DFT results

CaHgSe2 (calcium mercury selenide) (R-3m, No. 166) / HSE / computed band-gap energy: 1.34 eV
KBiO3 (Cmcm) / HSE / computed band-gap energy: 2.08 eV; vs lab value: KBiO3 (phase not stated): band gap 2.04 eV
cubic double perovskite Ba2ScTaO6 / r²SCAN / computed band-gap energy: 3.63 eV; vs lab value: band gap 4.66 eV (powder, diffuse reflectance)
monoclinic ruthenium tetraphosphide / HSE / computed band-gap energy: 1.50 eV; vs lab value: band gap 0.38 eV (r, CdP4 type, powder, 300 to 500 K, thermal gap, twice the resistivity activation energy, resistivity vs temperature)
KFe(SeO3)2 (P-3m1, No. 164) / r2SCAN+U / computed band-gap energy: 2.59 eV
BaSiBr (I-4) / DD-RSH-CAM with spin-orbit coupling / computed band-gap energy: 2.07 eV
Li2MgTiO4 (Pmn21) / r²SCAN / computed band-gap energy: 5.45 eV
BaAl3 intermetallic (Cmcm, No. 63) / r²SCAN / computed band-gap energy: 0.00 eV